Calculations on Ba2MgSeO6 (Fm-3m) with HSE06 yield an electron effective mass of 0.34 electron masses.
Calculations on Ni3Sn (I4/mmm) with RPA@r²SCAN yield an energy relative to the Pm-3m structure of 32.55 meV/atom.
Calculations on CaLaAgS3 (P21/m) with HSE06 yield a calculated smallest direct gap of 2.174 eV.
Calculations on CsScO2 (R-3m) with PBEsol yield a bulk modulus of 103 GPa.
Calculations on rhombohedral BaTiO3 with r²SCAN+D3(BJ)-ATM yield a static dielectric constant of 43.5. In experiments on it, the static permittivity is 500 (trigonal, 173 to 203 K, approximate, below 1e8 Hz).
With r²SCAN, we obtain for TaW3Mo4 (Pmmm) a lattice constant a of 3.180 Å, a lattice constant b of 4.482 Å, a lattice constant c of 8.969 Å, a density of 14.50 g/cm³, a mean distance to the nearest neighbour of 2.733 Å and a shortest distance from W to its first shell of neighbours of 2.715 Å.
With r²SCAN, we obtain for SrMgBr2 (R-3m) (remark: without LO-TO splitting) a highest zone-center phonon of 167 cm⁻¹.
Calculations on CaLa2ZrO6 (R3) (on the lattice of SrLa2ZrO6) with HSE06 yield a calculated band gap of 5.86 eV.
Calculations on D022 VNi3 (I4/mmm) (+1.6% uniaxial strain along [001]) with LDA yield a volume of 10.5 Å³ per atom. When unstrained VNi3 (I4/mmm) is measured, the volume is 11.31 Å³/atom (diffraction).
With HISS, we obtain for rock-salt InN (Fm-3m) (remark: doubtful) a calculated smallest direct gap of 3.011 eV. Experimentally, InN (P63mc) has a band gap of 0.7 eV (approximate).
With PBEsol, we obtain for Cu6GaGe (P-6m2) a formation energy of -0.07 eV per atom.
With PBEsol, we obtain for CsCuC2 (P4/mmm) a shear modulus (Hill average) of 13.27 GPa, a Young's modulus (Hill average) of 34.72 GPa, an elastic constant C11 of 25.69 GPa, an elastic constant C12 of 15.06 GPa and an elastic constant C13 of 0.13 GPa.